Simulation summary

rock-salt ScP, (001) facet, thickness t = 8.0 Å
functional: BLYP
computed band gap: 0.00 eV
lab value: bulk ScP (Fm-3m): band gap = 1.1 eV (p to d gap)

WTiMoS6 (P3m1)
functional: optB88-vdW
DOS within ~0.4 eV of E_F: 0.207 states/eV per atom

MgPb (C2/m), (001) facet, thickness t = 10.7 Å
functional: PET-OMat-S (machine-learned potential)
E_surf: 0.33 J m-2

CdZn3O4 (Pm), Mg substituting for Zn (site 1 of 3), 1 in 12
functional: HSE06@PBE
computed largest spacing between adjacent energy levels near the Fermi level: 2.068 eV
computed occupied-unoccupied gap: 2.068 eV
lab value: CdZn3O4 (alloy, P63mc): band gap = 2.46 eV (film, near-band-edge luminescence)

MoGeSi (Pmn2_1), (100) facet, thickness t = 10.1 Å
functional: DFT (LDA)
DOS within ~0.2 eV of E_F: 0.252 states/eV per atom

α-MoTe2, sheet, 3-layer stack
functional: LDA (VWN)
computed band gap: 0.83 eV
lab value: MoTe2 (P63/mmc): optical gap = 1.1 eV (monolayer, direct)

CdTe, (110) facet, thickness t = 9.3 Å
functional: DFT-PBE
computed direct band gap: 1.563 eV
lab value: bulk CdTe (F-43m): band gap = 1.56 eV (0 K)

InAl5As6 (P1), neutral As vacancy defect (Vac_{As}) (site 2 of 6), 24-atom supercell, elemental reference states
functional: DFT-PBEsol
formation energy E_f: 2.53 eV

HfZr3S8 (P1)
functional: DFT-PBE
hole effective mass m_h* harmonically averaged over directions: 0.376 m_0

vacancy-ordered double perovskite Cs2TeCl6 (Fm-3m), (111) surface, 18.1 Å film
functional: SevenNet-l3i5 (machine-learned potential)
E_surf: 0.03 J m-2

In2GaAs2Sb (P3m1), (11-20) facet, thickness t = 6.5 Å
functional: PET-OMat-S (machine-learned potential)
E_surf: 0.38 J m-2

RuAl2 (P-3m1), (10-10) facet, thickness t = 9.9 Å
functional: DFT-r2SCAN
DOS within ~0.2 eV of E_F: 0.551 states/eV per atom